Simulation summary

Mg5CaP4 (P-3m1) by rSCAN => mean atomic volume 20.3 A^3/atom
ordered MgSe0.5Te0.5 (P3m1), biaxially strained by -1% in the (0001) plane by QSGW => calculated min. direct gap 3.693 eV
TiNb2RuN4 (Pmm2) by HSE06 => ΔEf -0.90 eV/atom
CsK2I2Br (Immm) by r2SCAN => ΔEf -1.91 eV/atom
Rh2CaO6 (P-31m) by PBEsol => compression modulus 101 GPa
NiFe2Hf3 (P4/mmm) by LDA => DOS within ~0.4 eV of EF 0.832 states/eV per atom
SrEuIr4Ge4 (Cmmm) by HSE06 => lowest Γ-point phonon frequency excluding acoustic modes (imaginary reported as negative) 82.67 cm-1
Al5P2As3 (I-4m2) by LDA => mean atomic volume 21.4 A^3/atom
ordered Cs0.5Rb0.5Cl (P4/mmm) by PBEsol => arithmetic mean of the Voigt and Reuss shear moduli 10.86 GPa, isotropic Young's modulus in the Voigt–Reuss–Hill (VRH) scheme 27.41 GPa, C11 40.67 GPa, C12 8.16 GPa, C13 8.60 GPa
Nb2LuYO8 (Cm) by AM05 => calculated min. direct gap 3.753 eV
MoGeSi (Imm2), using the TiGeSi cell parameters by HSE06 => DOS within ~0.2 eV of EF 0.283 states/eV per atom, Fermi velocity averaged over the Fermi surface 4.735 10⁵ m/s
TaCu3SSe3 (R3m) by r2SCAN => mean atomic volume 22.2 A^3/atom
GaIr2Sc (Fm-3m) by HSE12 => DOS within ~0.2 eV of EF 0.059 states/eV per atom
C4BiSbO6 (Cm) by r2SCAN+D3(BJ) => calculated band gap 2.40 eV
CdSbI (P2_1/m) by rVV10 => unit-cell parameter a 5.016 Å, lattice constant b 4.394 Å, c-axis length 10.99 Å, crystal density 5.081 g cm⁻³, average nearest-neighbour interatomic distance 2.857 Å, conventional unit-cell parameter β 103.0 degrees
barium triselenide (Cmcm) by HSE12s => calculated band gap 1.15 eV; vs measured: BaSe3 (P-421m): band gap 1.6 eV (powder, optical absorption edge)
Ge13C (I-4m2), biaxially strained by +2% in the (001) plane by PBEsol (remark: without LO-TO splitting) => highest phonon wavenumber at q = 0 (without LO–TO splitting) 418 cm-1
Sn3Si2Ge4C3 (Cm) by SevenNet-l3i5 (machine-learned potential) => arithmetic mean of the Voigt and Reuss shear moduli 30.56 GPa, isotropic Young's modulus in the Voigt–Reuss–Hill (VRH) scheme 82.18 GPa, maximum zone-centre vibrational frequency of the computational cell 742.0 cm-1, enthalpy of mixing ΔH_mix from the R3m end members SnGe2C and SnSi2C -53.57 meV atom⁻¹, ν (Hill average) 0.344, HV (empirical estimate) 4.615 GPa
VCa3O4 (P2/c) by HISS (remark: doubtful) => me* 0.76 m0
Ti3NbNi2 (P4/mmm) by PET-OMat-S (machine-learned potential) => compression modulus 141 GPa
CrSeTe (P3m1) by LDA => DOS within ~0.2 eV of EF 0.562 states/eV per atom, Fermi velocity averaged over the Fermi surface 4.068 10⁵ m/s, spin polarisation near the Fermi level 56.29 %, largest local spin magnetic moment μ_spin 2.571 μB
SrLaPt2Zn2 (P-3m1) by BEEF-vdW => lowest Γ-point phonon frequency excluding acoustic modes (imaginary reported as negative) 49.45 cm-1
PbSn4Te5 (R-3m) by MACE-MPA-0 (machine-learned potential) => arithmetic mean of the Voigt and Reuss shear moduli 20.43 GPa, isotropic Young's modulus in the Voigt–Reuss–Hill (VRH) scheme 51.87 GPa, C11 63.83 GPa, C12 19.14 GPa, C13 29.79 GPa, C33 52.70 GPa
Sn2ZnBeAs4 (I-4), using the BeCdSn2As4 cell parameters by r2SCAN => calculated band gap 0.54 eV